Formula; Space group; Functional; G [GPa]; Young's modulus E [GPa]; Poisson's ratio; D_calc [g/cm3]; Bulk modulus [GPa]; Universal anisotropy index A^U; lab value
FeF2; C2/m; r2SCAN+U; 18.5; 49.7; 0.34; 4.08; 33.6; 4.7; "FeF2 (P42/mnm): bulk modulus = 100 GPa; FeF2 (rutile, P42/mnm): density = 4.28 g/cm³"
monoclinic RhGeSe; P21; r2SCAN meta-GGA; 77.1; 193; 0.25; 7.88; 129; 0.42; -
tetragonal Hf2IrSi2; P4/mbm; r2SCAN meta-GGA; 121; 301; 0.25; 12.4; 196; 0.14; -
tetragonal ScCo2B2; I4/mmm; r2SCAN meta-GGA; 139; 334; 0.20; 6.07; 180; 0.43; -
orthorhombic K4SnSe4; Pnma; r2SCAN+rVV10; 9.1; 23.1; 0.28; 3.21; 16.0; 0.82; K4SnSe4 (orthorhombic): density = 3.13 g/cm³ (single crystal, calculated from X-ray cell)
trigonal InRhIrO6; P-31c; r2SCAN meta-GGA; 65.8; 176; 0.34; 8.09; 171; 0.54; -
Y2ScIn2; P4/mbm; r2SCAN meta-GGA; 45.2; 110; 0.21; 5.48; 63.4; 0.49; -
ilmenite cobalt titanate; -; r2SCAN+U; 76.8; 204; 0.32; 4.97; 191; 0.29; density = 5 g/cm³ (rhombohedral, 298 K)
hexagonal LiAuSn; P63/mmc; r2SCAN meta-GGA; 17.5; 48.5; 0.38; 9.24; 68.1; 2.8; -
Nb4ZnGa; P4/mcc; r2SCAN meta-GGA; 106; 265; 0.25; 8.31; 175; 0.21; -
orthorhombic Ca2ScGaSe5; Cmc21; r2SCAN meta-GGA; 25.8; 65.5; 0.27; 4.50; 46.9; 0.59; -
Sc5Cu4Zn; P4/mmm; r2SCAN meta-GGA; 45.7; 118; 0.29; 5.24; 92.9; 0.36; -